Simulation summary

DFT (r2SCAN) predicts that Nb6AlSi2C3 (Cmcm) has a mean distance from Si to its 12 nearest neighbours of 2.941 Å.
HISS gives a sheet of Sb2SSeTe (C2/m) (2 layers) an ionization potential of 5.31 eV.
DFT (r2SCAN) predicts that a 2D sheet of Ge8Se3STe4 (remark: doubtful: it includes the strain energy of another functional's geometry) has an energy of mixing from Ge2SeTe and Ge2STe as such sheets of -0.831 meV/atom.
vdW-DF2 gives InAl2N3 (Imm2) a theoretical widest gap near the Fermi level of 1.892 eV and a theoretical gap between filled and empty levels of 1.892 eV.
r2SCAN+D3(BJ) predicts that a neutral vacant Se site in Na3NbSe4 (I-43m) (32-atom cell) (remark: doubtful: the run may have ended in a false, metastable or unconverged electronic or spin state) has a net spin moment of the cell of 2 μB and a largest spin moment on one atom of 1.063 μB.
DFT (PBEsol) gives a Zn-for-Ga substitution in LaPt4CuGa2 (R-3m) (25% Zn) a density of states within about 0.4 eV of the Fermi level of 0.430 states/eV per atom.
r2SCAN+D3(BJ) gives a neutral vacant N site (next to 1 S and 1 V) in VS2N3Cl2 (P-1) (32-atom cell) a net spin moment of the cell of 1 μB and a largest spin moment on one atom of 0.964 μB.
DFT-LDA gives the (100) surface of MgAg2GeS4 (I-4) (5.6 Å film) an electron affinity of 4.32 eV.
hybrid DFT (HSE06) predicts that MnO (P42/mmc) (remark: doubtful) has a volume of 13.5 Å³ per atom. In experiments on MnO (Fm-3m), the volume is 10.97 Å³/atom (diffraction).
MACE-MPA-0+D3(BJ) (machine-learned potential) predicts that a neutral vacant In site (site 2 of 2) in CsYIn2Br6 (R3) (30-atom cell, from the pure elements) has a defect formation energy of 0.14 eV.
GAM gives Ca2IrNi4Sb3 (C222) (remark: doubtful: it relaxed to a cell whose proportions differ from the given one's by over 8%) a density of states within about 0.4 eV of the Fermi level of 0.847 states/eV per atom.
DFT (r2SCAN) predicts that neutral antisite Mg on the Pt sublattice (site 2 of 4) in MgPt9Al2 (P4/mmm) (48-atom cell) has a mean outward shift of the defect site's first shell of neighbours of 0.007 Å and a largest shift of a host atom of 0.117 Å.
hybrid DFT (HSE06) gives Hf2PdNiSi2 (R3m) a bulk modulus of 160 GPa.
DFT (r2SCAN) predicts that MgPtPdAg (Pmmm) has a lattice constant a of 3.850 Å, a lattice constant b of 4.013 Å and a lattice constant c of 4.084 Å.
hybrid DFT (HSE06) gives a (100)-oriented In4AlAs5 surface (I-4) (9.5 Å film) a theoretical band gap of 1.34 eV.
vdW-DF-cx gives a (100)-oriented KPbF2Br surface (Cmcm) (5.9 Å film) an ionization potential of 6.21 eV.
DFT (PBEsol) predicts that Hf4O5 (I4/m) has a density of states within about 0.4 eV of the Fermi level of 0.352 states/eV per atom.
HISS gives Hf4RuRh3 (I4/mmm) a density of states within about 0.2 eV of the Fermi level of 0.488 states/eV per atom.
DFT (r2SCAN) gives a (100)-oriented MgNiSn2 surface (Cmmm) (4.6 Å film) a work function of 4.17 eV.
r2SCAN+SOC gives a Se-for-Te substitution (site 2 of 2) in La4GeTe3 (Cmmm) (1 in 12) a density of states within about 0.4 eV of the Fermi level of 0.447 states/eV per atom.
SevenNet-l3i5 (machine-learned potential) predicts that an Ag-for-Hf substitution (13-fold site) in Hf5Te4 (I4/m) (1 in 15) has a substitution energy of 1.25 eV.
SCAN+rVV10 gives a Te-for-Zn substitution in kesterite CZTS (1 in 4) (remark: doubtful: it includes the strain energy of another functional's geometry) a substitution energy of 3.68 eV.
DFT (PBEsol) predicts that W4Ru3Ni (Fmmm) has a volume of 14.2 Å³ per atom.
hybrid DFT (HSE06) gives HfMoSi4 (P4/mmm) a theoretical band gap of 0.00 eV.
DFT (r2SCAN) predicts that a (11-20)-oriented Co6Pd surface (R-3m) (3.8 Å film) has a net moment of 1.76 μB per atom.
DFT-LDA gives a (110)-oriented film of Ca3Ga4Si2 (about 8 Å thick (on the ordered crystal's own axes), with Sr for the outermost Ca) a density of states within about 0.2 eV of the Fermi level of 0.544 states/eV per atom.
hybrid DFT (HSE06) gives RuCoNi (I4mm) (remark: doubtful) a net moment of 1.47 μB per atom.
PET-MAD-S 1.6 (machine-learned potential) predicts that the (10-11) surface of Pd7Ag6 (R-3m) (8.8 Å film) has a surface energy of 1.19 J/m².
MS1 gives a (11-20)-oriented film of PtAg3 (about 8 Å thick ({110} on the underlying cubic axes), with Au for the outermost Ag) (remark: doubtful) a density of states within about 0.2 eV of the Fermi level of 0.408 states/eV per atom.
DFT (r2SCAN) gives a (110)-oriented MgZr2Pt surface (P4mm) (4.7 Å film) a surface energy of 1.47 J/m².
optPBE-vdW predicts that a (101)-oriented Ba2Zn surface (I4/mcm) (11.0 Å film) (remark: doubtful: it includes the strain energy of another functional's geometry) has a surface energy of 0.44 J/m².
DFT (PBEsol) predicts that Ti4Pd (I4/mmm) has a volume of 16.0 Å³ per atom.